An arsenic-on-selenium substitution (site 5 of 7) in trigonal ordered SnS0.25Se1.75 in P3m1, No. 156 (1 in 21) was studied in optB88-vdW, where its calculated gap between filled and empty levels equals 0.000 eV.
trigonal TiW3Fe8 in P3m1, No. 156 was studied in DFT (LDA), where its volume equals 11.4 Å³ per atom.
Within DFT-PBE, a neutral platinum vacancy in a sheet of platinum diselenide (36-atom cell, Se-rich) is found to have a formation energy of 2.10 eV.
rhombohedral AlInO3 in R3c, No. 161 was studied in DFT-PBE, where its hole mass (harmonic mean over directions) equals 2.682 m_e, its shear modulus (Hill average) equals 94.42 GPa, its Young's modulus (Hill average) equals 238.5 GPa, its highest zone-centre vibration of the computed cell equals 656.2 cm⁻¹, its energy of mixing from In2O3 and Al2O3 in the R-3c structure equals 54.30 meV/atom and its Poisson's ratio (Hill average) equals 0.263.
A cadmium-on-magnesium substitution in cubic MgIn3 in Pm-3m, No. 221 (1 in 8) was studied in DFT-PBE, where its substitution energy equals 0.27 eV.
an α-zirconium monosilicide(010) slab in Pnma, No. 62 (5.7 Å film) was studied in rVV10, where its work function equals 3.94 eV.
Within PBE+D3(BJ), zinc-blende cadmium telluride in F-43m, No. 216 is found to have a calculated widest gap near the Fermi level of 0.760 eV and a calculated gap between filled and empty levels of 0.760 eV. In experiments on CdTe (F-43m), the band gap is 1.47 eV (300 K).
Within HSEsol, rhombohedral ordered In0.5Ga0.5P in R3m, No. 160 is found to have a calculated widest gap near the Fermi level of 1.619 eV and a calculated gap between filled and empty levels of 1.619 eV. In the lab, In0.5Ga0.5P (phase not stated) shows a band gap of 1.83 eV (p-type).
Within DFT-r2SCAN, a (0001)-oriented film of Pb3Sn (about 11 Å thick, with Ge for the outermost Pb) is found to have a work function of 4.57 eV.
Within DFT-r2SCAN, a tetragonal TaGa2Al(100) slab in I-4m2, No. 119 (7.6 Å film) is found to have a density of states within about 0.2 eV of the Fermi level of 0.436 states/eV per atom.
Within SevenNet-l3i5 (machine-learned potential), hexagonal YAgMg in P-62m, No. 189 (remark: doubtful: it relaxed to a cell whose proportions differ from the given one's by over 8%) is found to have a formation energy of -0.13 eV per atom.
A magnesium-on-silicon substitution (site 1 of 7) in rhombohedral ordered Ge0.125Si0.875 in R3m, No. 160 (1 in 28) was studied in PBEsol0 (remark: doubtful), where its net spin moment of the cell equals 0.500 μB and its largest spin moment on one atom equals 0.073 μB.
a hexagonal HfTaN2(11-20) slab in P-6m2, No. 187 (4.6 Å film) was studied in DFT-PBE, where its work function equals 3.94 eV.
Within DFT-PBEsol, a zirconium-on-hafnium substitution (next to 6 C) in rhombohedral Hf2CN in R-3m, No. 166 (under -0.5% of biaxial strain in the (0001) plane ({111} on the underlying cubic axes), 6.25% Zr) is found to have a lattice constant a of 3.206 Å, a lattice constant c of 31.64 Å, a mean distance from the doped site to its 6 nearest neighbours of 2.310 Å and a change in volume per atom of 0.159 %.
Within rev-vdW-DF2, a nanosheet of 1T-SnSSe (5 layers) (remark: doubtful: the gap is so narrow that the bands may be inverted) is found to have an electron effective mass of 0.37 electron masses.
orthorhombic WIr3O8 in Cmmm, No. 65 was studied in DFT-PBE, where its lattice constant a equals 6.481 Å, its lattice constant b equals 6.549 Å and its lattice constant c equals 6.330 Å.
orthorhombic AuCuSn2 in Imm2, No. 44 was studied in DFT-PBEsol, where its density of states within about 0.2 eV of the Fermi level equals 0.310 states/eV per atom.
Ta2Mo2CN3 in P3m1 was studied in SCAN, where its density of states within about 0.4 eV of the Fermi level equals 0.355 states/eV per atom.
The (100) surface of PtNi4 in C2/m (3.6 Å film) was studied in DFT-PBEsol, where its surface energy equals 2.33 J/m².
a tetragonal lithium cyanamide(100) slab in I4/mmm, No. 139 (5.6 Å film) was studied in PBE0@PBE, where its calculated smallest direct gap equals 5.173 eV.
Within PBE+D3, monoclinic BiSb3STe5 in Cm, No. 8 (remark: doubtful: it includes the strain energy of another functional's geometry) is found to have a formation energy of -0.11 eV per atom.
Within SevenNet-l3i5 (machine-learned potential), an orthorhombic nickel germanide(010) slab in Pnma, No. 62 (5.2 Å film) is found to have a surface energy of 1.16 J/m².
alpha-quartz germania was studied in DFT-PBE, where its formation energy equals -1.56 eV per atom. Experimentally, it has a formation enthalpy of -550 kJ/mol (298 K, thermochemical tables).
cubic tantalum phosphide in Fm-3m, No. 225 was studied in PBE+rVV10L, where its density of states within about 0.4 eV of the Fermi level equals 0.621 states/eV per atom.
GeSiO4 in P21 was studied in DFT-PBE, where its lattice constant a equals 5.077 Å, its lattice constant b equals 5.115 Å, its lattice constant c equals 7.147 Å, its density equals 2.948 g/cm³, its mean distance to the nearest neighbour equals 1.673 Å and its β of the conventional cell equals 90.28 °.
A neutral lithium-on-germanium antisite defect in orthorhombic LiB4Ge in Pmmm, No. 47 (24-atom cell, from the pure elements) was studied in DFT-PBE, where its formation energy equals -1.79 eV.
A neutral oxygen vacancy (site 5 of 8) in monoclinic Sc3Zn2InO8 in Cm, No. 8 (28-atom cell, from the pure elements) was studied in DFT-PBEsol, where its formation energy equals 4.22 eV.
Within DFT-PBEsol, a cadmium-on-gallium substitution in hexagonal Zr3Nb2Ga3 in P63/mcm, No. 193 (1 in 12) is found to have a density of states within about 0.4 eV of the Fermi level of 0.705 states/eV per atom.
a L10-ordered MnGa(110) slab (15.1 Å film) was studied in DFT-PBEsol, where its density of states within about 0.2 eV of the Fermi level equals 0.612 states/eV per atom, its spin polarisation near the Fermi level equals -7.38 % and its largest spin moment on one atom equals 2.929 μB.
The neutral bromine self-interstitial in monoclinic ordered Hf0.5Zr0.5Br4 in P2, No. 3 (30-atom cell) was studied in DFT-r2SCAN, where its net spin moment of the cell equals 1 μB and its largest spin moment on one atom equals 0.350 μB.
The (010) surface of Cd3HgS2Se2 in Cm (8.6 Å film) was studied in DFT-PBE, where its ionization energy equals 5.79 eV.
A tin-on-bismuth substitution in tetragonal LaBi2O4Br in P4/mmm, No. 123 (12.5% Sn) was studied in DFT-PBE, where its lattice constant a equals 4.004 Å, its lattice constant c equals 9.453 Å, its mean distance from the doped site to its 4 nearest neighbours equals 2.164 Å and its change in volume per atom equals -0.681 %.